Simulation summary

Ni3Sn2Sb2 (C2/m), (001) surface, 10.2 Å film by GGA-PBE -> WF 4.42 eV
Mg₂SSe₆Si (R3) by DFT-LDA (remark: doubtful) -> hole effective mass (harmonic mean over directions) 0.922 mₑ
Hf2TiN3 (C2/m), (100) surface, 13.2 Å film by GGA-PBEsol (remark: doubtful) -> mean density of states in a window of roughly ±0.2 eV centred on E_F 0.366 states/eV per atom
Bi₄MgO₁₂Zn (Pm) by MACE-MPA-0 (machine-learned potential) -> V/N 14.1 Å3/atom
ordered Ga₀.₇₅Al₀.₂₅P (P4̄m2) by GGA-PBEsol -> calculated max. energy gap near E_F 1.463 eV, calculated occupied-unoccupied gap 1.463 eV
SbTe₄V (Pmn2₁) by GGA-PBEsol -> formation energy per atom -0.07 eV per atom
(112̄0) wurtzite aluminium phosphide surface, 7.8 Å slab by DFT-LDA -> calculated smallest direct gap 1.900 eV [observed: bulk AlP (zincblende, F-43m): smallest direct gap = 3.62 eV (300 K, excitonic gap, photoluminescence)]
tantalum monophosphide (TaP) (P6̄m2), hafnium on the tantalum site (Hf_{Ta}), (0001)-oriented, in-plane biaxial strain of -1.2%, 1 of 18 sites doped by PET-OMat-S (machine-learned potential) -> substitutional energy -0.45 eV
orthorhombic ZnGeN2 (Pna21), (100) surface, 5.5 Å film by GGA-PBE -> electron affinity 4.23 eV
potassium yttrium tetrafluoride (KYF₄) (R3̄m) by GGA-PBEsol -> calculated smallest direct gap 7.241 eV
Ge₂MgO₆Zn (R3) by rigid-ion Morse (force field) -> V/N 9.8 Å3/atom
4H-ZnS (P63mc) by PET-OMAD-S (machine-learned potential) -> V/N 19.2 Å3/atom [observed: volume = 19.81 Å³/atom (4-layer polytype, diffraction)]